C1 Co4 Mn4 N1 (No. 123), at 1.5 GPa / BLYP / calculated Eg: 0.00 eV
Ag7 Li1 (No. 225) / SCAN / volume per atom: 16.8 Å³ per atom
Cd5 Hg1 S3 Te3 (No. 156), +1% biaxial strain in the (11-20) plane / RPBE / calculated Eg: 0.00 eV
alpha-cristobalite SiO2 (No. 92) / DFT (PBE) / volume per atom: 13.5 Å³ per atom; vs experiment: volume 14.11 Å³/atom (10 K, diffraction)
C4 Hf1 Si3 (No. 156) / DFT (PBE) / calculated smallest direct gap: 0.952 eV
spinel ZnIn2O4 (No. 227) / r2SCAN meta-GGA / CBM effective mass: 0.20 m₀
B1 N1 (No. 42) / non-SCC DFTB+LJ (tight binding) (remark: doubtful: it includes the strain energy of another functional's geometry) / ΔE relative to P63/mmc: 3.83 meV/atom
ordered Zr0.5Ti0.5S2 (No. 164) / optB88-vdW / volume per atom: 21.1 Å³ per atom
GeTiO4 (P-421m) / MACE-MPA-0 (machine-learned potential) / volume per atom: 10.2 Å³ per atom
ordered InP0.5Sb0.5 (No. 123) / DFT (PBE) / formation energy per atom: 0.09 eV per atom
Co3 Cr3 Ir2 (No. 187) / RPBE / near-Fermi-level density of states (DOS, window half-width ≈ 0.2 eV): 1.009 states/eV per atom
In8As5Sb3 (Pm) / PW91 (remark: doubtful: it includes the strain energy of another functional's geometry) / formation energy per atom: -0.19 eV per atom
As1 Bi1 Li6 O8 (No. 3) / SevenNet-l3i5 (machine-learned potential) / shear modulus (VRH average): 48.33 GPa / polycrystalline Young's modulus (Hill): 121.3 GPa / Poisson's ratio (Hill): 0.255 / longitudinal acoustic velocity (polycrystalline average): 5.521 km/s / polycrystalline transverse sound velocity: 3.165 km/s / elastic Debye temperature θD: 489.9 K
ordered Sn0.25Si0.75C (No. 156), +3% biaxial strain in the (0001) plane / PBE0 / calculated smallest direct gap: 4.357 eV
shandite Ni3Sn2S2 / rev-vdW-DF2 / volume per atom: 17.1 Å³ per atom; vs experiment: volume 16.25 Å³/atom (diffraction)
Hg2PF (R3m) / DFT (PBE) / density: 7.512 g/cm3 / mean nearest-neighbor separation: 2.502 Å / cell length a: 4.294 Å / cell parameter along the c axis: 18.74 Å / ⟨d⟩ from the P site to its 4 NNs: 2.491 Å